Pd-Bi-Sn compound PdBiSn [R3m] by revTPSS (remark: doubtful: it includes the strain energy of another functional's geometry) -> E_form -0.2 eV per atom
FeCuO3 (iron copper oxide) [R-3] by PBEsol -> unit cell dimension a 4.838 Å, lattice parameter c 13.57 Å, density 6.060 g/cc, mean nearest-neighbour distance 1.858 Å
Cd3WN4 (cadmium tungsten nitride) [I-42m] by MACE-MPA-0 (machine-learned potential) (remark: without LO-TO splitting) -> highest Γ-point phonon frequency 864 cm^-1
HfTe5 (hafnium telluride) [Cmcm], ε_[100] = -4.5%, uniaxial by PET-MAD-S 1.6+D3(BJ) (machine-learned potential) -> volume 32 Å3/atom; vs measured: unstrained HfTe5 (Cmcm): volume 32.95 Å³/atom (diffraction)